Calculated properties

- Mg3BeS4 [I-42m]: r2SCAN average volume per atom 20.3 Å³ per atom
- CdMgSi2P4 [I-4], Ge at the Si position (site 1 of 2), 1-in-8 replacement: HSE06 (remark: doubtful: it includes the strain energy of another functional's geometry) substitution energy E_sub 0.47 eV
- FeSi-type RuSi: optB86b-vdW theoretical electronic band gap 0.22 eV [observed: band gap 0.31 eV (activated resistivity)]
- Co3Fe2 [R-3m]: PET-OMat-S (machine-learned potential) (remark: not the ground state) enthalpy of formation 0.06 eV atom⁻¹
- Ga7PAs2Sb4 [Cm], Si at the As position (site 2 of 2), 1-in-6 replacement: r2SCAN substitution energy E_sub 1.23 eV
- Zr3HfSe6Te2 [P3m1], neutral Se vacancy (site 2 of 6), 36-atom simulation cell: HSE06+D3(BJ) density of states within about 0.4 eV of the Fermi energy 0.284 states/eV per atom
- AlFe2B2 MAB phase: rMS-RPBEl net magnetization 0.58 μB/atom [observed: saturation moment per atom 0.5 μB (orthorhombic AlFe2B2 type, powder, SQUID magnetometry)]
- SnInSc4C2 [P-6m2], Ta at the Sc position (site 1 of 2), 1-in-16 replacement: r2SCAN (remark: doubtful) substitution energy E_sub 0.19 eV
- RuBr3 [P63/mcm], neutral Cu interstitial, 24-atom cell: optB86b-vdW density of states within about 0.4 eV of the Fermi energy 0.660 states/eV per atom
- Nb2PtSe6 [C2/m], neutral Se vacancy (site 1 of 3), 27-atom simulation cell: rMS-RPBEl density of states within about 0.4 eV of the Fermi energy 0.310 states/eV per atom
- Ag3PS3 [R3c]: r2SCAN electron effective mass 0.47 m_e
- Ni6RhZr2(001) surface [C2/m], film 12.0 angstroms in thickness: PBEsol density of states within about 0.2 eV of the Fermi energy 1.205 states/eV per atom
- Cu4La2As3 [I-4m2]: r2SCAN+SOC theoretical electronic band gap 0.00 eV
- K4Si2AsP3 [Cm]: PBEsol+D3(BJ) average volume per atom 25.6 Å³ per atom
- Ni6Sn7Bi [Pm], Pb substituting for Sn (site 5 of 7), 1 in 14: HSE12 density of states within about 0.4 eV of the Fermi energy 0.280 states/eV per atom
- ordered Mg0.5Zn0.5O(100) surface [P-4m2], film 11.3 angstroms in thickness: HSE06 theoretical direct band gap 3.523 eV [observed: Mg0.5Zn0.5O (alloy, P63mc): band gap 4.5 eV (film)]